DFT results

We ran LAK on AlCu₂Pt in R-3m, rhombohedral and found that its mean atomic volume is 14 Å^3/atom.
When Al₂NiRu in P4/mmm, tetragonal is calculated with SevenNet-l3i5 (machine-learned potential), the arithmetic mean of the Voigt and Reuss shear moduli is 41.29 GPa, the Young's modulus (Voigt–Reuss–Hill average) is 114.8 GPa, the elastic stiffness coefficient c11 is 256.4 GPa, the elastic stiffness coefficient c12 is 140.7 GPa, the elastic stiffness coefficient c13 is 140.0 GPa and the elastic stiffness coefficient c33 is 210.9 GPa.
We ran PBE+D3 on Ag2FBr in P4/nmm and found that its me* is 0.28 mₑ.
When MoNbS₂Se₂ in P-6m2, hexagonal is calculated with GFN1-xTB (tight binding), the bulk modulus B is 48 GPa.
When TaNb3WC5 in R3m is calculated with PBEsol, the D_calc is 10.79 g/cm³, the average nearest-neighbor distance is 2.203 angstrom, the cell length a is 3.129 angstrom, the lattice constant c is 38.32 angstrom and the average distance from the Ta site to its 6 nearest neighbors is 2.213 angstrom.
When HfCSi4N8 in Pm is calculated with PBEsol, the ΔHf is -0.7 eV per atom.
When ordered Si₂.₅Ge₀.₅P₄ in Pm, monoclinic is calculated with PET-OMAD-S (machine-learned potential), the mean atomic volume is 20 Å^3/atom.
When Ag₃Hf in Pm-3m, cubic (on the lattice of HfRh3) is calculated with PBE, the theoretical energy gap is 0.0 eV.
When Co₂NiMn in P4mm, tetragonal is calculated with MEAM (force field) (remark: without LO-TO splitting), the highest Γ-point phonon frequency is 294 cm-1.
When SnNiAg₂ in F-43m, cubic is calculated with PBE, the density of states within about 0.2 eV of the Fermi energy is 0.473 states/eV per atom and the average vF is 7.112 10⁵ m/s.
We ran LDA on a sheet of ZrTiP2Cl2 (remark: doubtful) and found that its ionisation energy is 6.6 eV.
We ran PBE on 2H-SiC (remark: doubtful: it includes the strain energy of another functional's geometry) and found that its relative energy vs. the R3m polymorph is 3.90 meV/atom.
When AlN in Fm-3m (+0.8% biaxial strain in the (111) plane) is calculated with PET-MAD-S 1.6 (machine-learned potential), the lowest zone-center optical phonon frequency (negative if imaginary) is 424.3 cm-1.
We ran PET-OMAD-S (machine-learned potential) on TaNbN2 in P-6 (remark: without LO-TO splitting) and found that its highest Γ-point phonon frequency is 687 cm-1.
We ran PBE on NiFeGe in P6₃/mmc, hexagonal (+0.8% biaxial strain in the (11-20) plane) and found that its εzz (z normal to the (11-20) plane) is -1.266 %.
When ordered Sn₀.₂₅Si₀.₇₅C in Pmm2, orthorhombic is calculated with GFN1-xTB (tight binding), the mean atomic volume is 12 Å^3/atom.
We ran MACE-MPA-0 (machine-learned potential) on Mg2Cd2HgSe5 in P3m1 (+3% biaxial strain in the (11-20) plane) and found that its E_strain is 10.33 meV/atom and its average in-plane stress (σxx + σyy)/2 (tensile > 0) is 1.914 GPa.
We ran PBEsol on low-cristobalite AlPO₄ in C222₁, orthorhombic and found that its ΔHf is -2.7 eV per atom. In the lab, AlPO4 (berlinite, P3121) shows a formation enthalpy of -1733.4 kJ/mol (298.15 K).
We ran r2SCAN on cubic SbRb₃ in Fm-3m, cubic and found that its D_calc is 3.624 g/cm³, its average nearest-neighbor distance is 3.832 angstrom, its cell length a is 8.850 angstrom and its average distance from the Rb site to its 8 nearest neighbors is 3.832 angstrom. When it is measured, a = 8.84 Å (BiF3 type). When SbRb3 (cubic) is measured, the density is 3.64 g/cm³ (X-ray density).
When an ultrathin sheet of TiSe₂ (on the lattice of HfSe2) is calculated with r2SCAN, the ionisation energy is 5.7 eV.
When Ag in Fm-3m, cubic is calculated with EAM (force field), the mean atomic volume is 17 Å^3/atom. Experimentally, it has a volume of 17.06 Å³/atom (diffraction).
When SnCuNi₂ in P-6m2, hexagonal is calculated with PBEsol (remark: doubtful), the average vF is 4.308 10⁵ m/s.
We ran PBEsol on Al3GaO6 in R3 and found that its hole eff. mass (directional harmonic avg.) is 1.753 mₑ.
We ran PBEsol on Al₄NiCo₂Mn in Cmmm, orthorhombic (Cmmm order with 71% unlike pairs) and found that its D_calc is 6.082 g/cm³, its average nearest-neighbor distance is 2.458 angstrom, its cell length a is 5.633 angstrom, its length of lattice vector b is 11.41 angstrom and its lattice constant c is 5.766 angstrom.
When Al₃TiC₃ in P6₃/mmc, hexagonal (-2% biaxial strain in the (0001) plane) is calculated with PBE, the mean atomic volume is 11 Å^3/atom.
We ran PBE on ordered In₀.₃₇₅Ga₀.₃₇₅Al₀.₂₅As in P3m1, trigonal and found that its mean atomic volume is 26 Å^3/atom.
When Y₂NBr₃ in Ibam, orthorhombic (at 1.5 GPa) is calculated with PBEsol, the theoretical lowest direct band-gap energy E_dir is 2.881 eV.
When Co₂SrP₂O₈ in P-1, triclinic is calculated with r2SCAN, the largest atomic spin magnetic moment is 2.680 μB.
We ran PBEsol on PbHfSi₂O₈ in I-4m2, tetragonal and found that its theoretical lowest direct band-gap energy E_dir is 1.121 eV.
We ran PBEsol on SrBaNF in R3m, rhombohedral and found that its cell length a is 3.836 angstrom, its lattice constant c is 19.39 angstrom, its D_calc is 5.202 g/cm³ and its average nearest-neighbor distance is 2.646 angstrom.
When L10 ZnPd (-1.6% uniaxial strain along [001]) is calculated with PET-MAD-S 1.6 (machine-learned potential) (remark: without LO-TO splitting), the highest Γ-point phonon frequency is 199 cm-1.
When HfSSe in P3m1, trigonal (P3m1 order with 50% unlike pairs) is calculated with optB88-vdW, the E_rel (reference: P3m1 ordering, 25% unlike pairs) is -3.375 meV/atom.